Task: estimate the DFT (r2SCAN) result for MoZr₃C₄ (C2/m) (+4.5% uniaxial strain along [001]).
Answer: volume per atom 12.6 Å³/atom

Q: What does DFT-PBE give for LaYTa2O8 (C2)?
A: The lowest q = 0 optical phonon frequency ν_opt (minus sign if imaginary) is 97.11 cm⁻¹.

Task: estimate the DFT (LDA) result for ordered Cd₀.₅Zn₀.₅Te (P3m1).
Answer: lowest q = 0 optical phonon frequency ν_opt (minus sign if imaginary) 33.85 cm⁻¹

Task: estimate the AM05 result for ruthenium aluminide (Pm3̄m) (on the lattice of CoAl).
Answer: density of states within about 0.2 eV of the Fermi energy 0.631 states/eV per atom and Fermi-surface average of v_F 6.726 10⁵ m/s

Task: estimate the DFT-PBE result for NiCoGeSi (P2₁) (+1.2% uniaxial strain along [100]).
Answer: volume per atom 12.0 Å³/atom

Q: What does PET-MAD-S 1.6 (machine-learned potential) give for TiAs (Fm-3m) (remark: without LO-TO splitting)?
A: The ω_max(Γ) is 267 cm⁻¹.

Q: What does DFT-PBEsol give for hexagonal PbPt?
A: The lattice parameter a is 4.304 Å, the lattice constant c is 5.470 Å, the theoretical density is 15.22 g/cc and the mean distance to the closest neighbouring atom is 2.786 Å.
When it is measured, a = 4.26, c = 5.47 Å (powder X-ray diffraction).

Task: estimate the DFT-PBEsol result for fluorite titanium dioxide (Fm3̄m).
Answer: theoretical density 4.855 g/cc, mean distance to the closest neighbouring atom 2.070 Å, lattice parameter a 4.781 Å and shortest distance between titanium and a neighbouring atom 2.070 Å
When TiO2 (phase not stated) is measured, the density is 4.26 g/cm³ (theoretical density).

Task: estimate the DFT-PBEsol result for α-quartz-type GaAsO4 (P3121) (-1.6% uniaxial strain along [11-20]).
Answer: strain averaged over the two transverse directions 0.425 %

Q: What does PET-MAD-S 1.6 (machine-learned potential) give for ZnGeHf₂P₄ (I4̄) (remark: without LO-TO splitting)?
A: The ω_max(Γ) is 362 cm⁻¹.

Q: What does DFT (LDA) give for CoNbSi (P6̄2m) (+2.25% shear strain between [0001] and [1-100])?
A: The density of states within about 0.2 eV of the Fermi energy is 0.840 states/eV per atom, the total energy per atom referenced to zero strain is 3.174 meV/atom and the shearing stress (τ) is 3.525 GPa.

Q: What does Stillinger-Weber (force field) give for ordered Cd₀.₈Zn₀.₂Se₀.₈Te₀.₂ (R3m) (-2% uniaxial strain along [0001])?
A: The total energy per atom referenced to zero strain is 2.676 meV/atom and the tension-positive uniaxial stress is -1.552 GPa.

Q: What does RPBE give for C15 Al₂Ca (Fd3̄m)?
A: The volume per atom is 22.1 Å³/atom.
Measurements on it find a volume of 21.49 Å³/atom (diffraction).

Q: What does PBE+D3 give for Ge2N2O (Imm2)?
A: The volume per atom is 14.0 Å³/atom.
Measurements on Ge2N2O (Cmc21) find a volume of 13.68 Å³/atom (diffraction).

Q: What does DFT-PBEsol give for LaCeH6 (R-3m) (-3.6% biaxial strain in the (11-20) plane) (remark: doubtful)?
A: The density of states within about 0.2 eV of the Fermi energy is 0.888 states/eV per atom.

Task: estimate the MACE-MPA-0 (machine-learned potential) result for ZrMoN2 (P-6m2).
Answer: arithmetic mean of the Voigt and Reuss shear moduli 120.1 GPa, modulus of elasticity (Hill average) 319.8 GPa, elastic stiffness constant C11 471.7 GPa, elastic stiffness constant C12 215.8 GPa, elastic stiffness constant C13 222.2 GPa and elastic stiffness constant C33 601.9 GPa